At the SOGGA level, ordered In0.8Al0.2As0.2Sb0.8 (space group R3m, #160) shows a volume of 31.9 Å³/atom.

At the DFT (PBEsol) level, YAgSSe (space group Cmm2) shows a volume of 22.2 Å³/atom.

According to PBEsol+D3, ordered In0.5Al0.5N (space group R3m, #160) (ε_biax = +0.8% in the (10-10) plane) has a volume of 13.0 Å³/atom.

At the r²SCAN+D3(BJ) level, HfSnS2Te2 (space group P3m1, #156) (ε_[11-20] = +3%, uniaxial) shows a volume of 27.7 Å³/atom.

According to SevenNet-l3i5 (machine-learned potential), GdScO3 (space group Pnma, #62) (ε_[100] = +1%, uniaxial) has a volume of 12.8 Å³/atom. As measured, unstrained GdScO3 (Pnma) has a volume of 12.47 Å³/atom (diffraction).

According to DFT (PBEsol), Cd2Ge2AsP3 (space group C2) (-1% uniaxial strain along [100]) has a volume of 22.7 Å³/atom.

At the MACE-MPA-0 (machine-learned potential) level, ordered Cd0.25Zn0.75O (space group P-4m2, #115) (ε_[001] = -0.5%, uniaxial) shows a volume of 13.4 Å³/atom.

At the DFT-LDA level, TaMo3 (space group P4/nmm, #129) shows a volume of 15.6 Å³/atom.

According to PET-MAD-S 1.6 (machine-learned potential), Mg3CuAl3Ge2 (space group P-62m, #189) has a volume of 17.2 Å³/atom.

At the HSE06 hybrid DFT level, NiAl5 (space group P-3m1, #164) shows a volume of 14.9 Å³/atom.

At the DFT (PBEsol) level, Zn6S2Te3Se (space group P1, #1) shows a volume of 23.8 Å³/atom.

At the SevenNet-0 (machine-learned potential) level, Ta2O5 (space group Cmmm, #65) (ε_biax = +3.6% in the (100) plane) shows a volume of 14.8 Å³/atom. When unstrained Ta2O5 (Pmmm) is measured, the volume is 12.73 Å³/atom (diffraction).

According to r2SCAN meta-GGA, PbSn2Se3 (space group P-3m1, #164) has a volume of 28.0 Å³/atom.

At the rVV10 level, LuIn2Al (space group P4/mmm, #123) shows a volume of 22.8 Å³/atom.

According to rVV10, ordered NbOI0.5Br1.5 (space group P1, #1) has a volume of 24.3 Å³/atom.

At the DFT (PBEsol) level, ordered Rb0.5Li0.5TaO3 (space group Pmm2, #25) shows a volume of 12.8 Å³/atom.

At the r²SCAN+SOC level, Hf2Pd3Ag (space group P4mm) shows a volume of 17.2 Å³/atom.

According to TM, AuPd (space group P-6m2, #187) has a volume of 15.9 Å³/atom.

At the DFT (PBEsol) level, MgScSe2 (space group R-3m) shows a volume of 20.0 Å³/atom.

According to PET-OMat-S (machine-learned potential), MgCdSnS3 (space group P3m1) (-0.5% biaxial strain in the (11-20) plane) has a volume of 21.2 Å³/atom.

According to DFT-LDA, B1 CrC (remark: doubtful) has a volume of 8.0 Å³/atom.

At the PET-OMat-S+D3(BJ) (machine-learned potential) level, NaMg3ZnPAs2 (space group Pmm2, #25) shows a volume of 21.5 Å³/atom.

According to DFT (PBEsol), Au2SnSTe2 (space group P3m1, #156) has a volume of 23.0 Å³/atom.

According to DFT (PBEsol), CuAlO2 (space group Pna2_1, #33) has a volume of 10.9 Å³/atom. Measurements on CuAlO2 (R-3m) find a volume of 10.04 Å³/atom (diffraction).

At the HSE06 hybrid DFT level, CrB-type TaB (ε_[001] = -0.75%, uniaxial) shows a volume of 11.1 Å³/atom. Experiment gives unstrained TaB (Cmcm) a volume of 11.21 Å³/atom (diffraction).

According to MACE-MPA-0 (machine-learned potential), Ca4Cd (space group P-1) has a volume of 36.8 Å³/atom.

At the HSE12s level, Al2PtPd (space group P4/mmm, #123) shows a volume of 14.2 Å³/atom.

According to r2SCAN meta-GGA, SrRhZn (space group P4/nmm, #129) has a volume of 22.3 Å³/atom.

According to r2SCAN meta-GGA, WMoIrCo (space group Pmmm, #47) (ε_biax = +1.2% in the (001) plane) has a volume of 14.1 Å³/atom.

At the r2SCAN meta-GGA level, Sr2Zn2In2CdGa3 (space group C2) shows a volume of 23.1 Å³/atom.

At the r2SCAN meta-GGA level, ordered SrSe0.8Te0.2 (space group Immm, #71) shows a volume of 32.2 Å³/atom.

At the PET-OMat-S (machine-learned potential) level, NaCu2AsTe4 (space group I-42m, #121) shows a volume of 30.5 Å³/atom.